Simulation summary

## Pb (space group Fm-3m)
rev-vdW-DF2 results
cohesive energy: 3.15 eV/atom
experimental value: cohesive energy = 2.023 eV per atom (enthalpy of sublimation)

## Nb (space group Im-3m)
r²SCAN+rVV10 results
cohesive energy: 6.76 eV/atom
experimental value: cohesive energy = 175.2 kcal/mol, or 7.597 eV per atom (298 K)

## Ir (space group Fm-3m)
RPBE results
cohesive energy: 6.53 eV/atom
experimental value: Ir (fcc, Fm-3m): cohesive energy = 6.93 eV per atom (0 K)

## Al (space group Fm-3m)
r²SCAN+rVV10 results
cohesive energy: 3.74 eV/atom
experimental value: cohesive energy = 314 kJ/mol (enthalpy of atomization)

## W (space group Im-3m)
RPBE results
cohesive energy: 7.66 eV/atom
experimental value: cohesive energy = 8.8 eV per atom (sublimation energy)

## Zn (space group P6_3/mmc)
RPBE results
cohesive energy: 0.74 eV/atom
experimental value: Zn (hcp, P63/mmc): cohesive energy = 1.35 eV per atom

## Pd (space group Fm-3m)
DFT (PBEsol) results
cohesive energy: 4.44 eV/atom
experimental value: cohesive energy = 3.89 eV per atom (0 K)

## V (space group Im-3m)
rev-vdW-DF2 results
cohesive energy: 5.56 eV/atom
experimental value: cohesive energy = 5.34 eV per atom (with the zero-point energy taken out)

## Re (space group P6_3/mmc)
RPBE results
cohesive energy: 7.04 eV/atom
experimental value: Re (hcp, P63/mmc): cohesive energy = 185.4 kcal/mol (enthalpy of sublimation)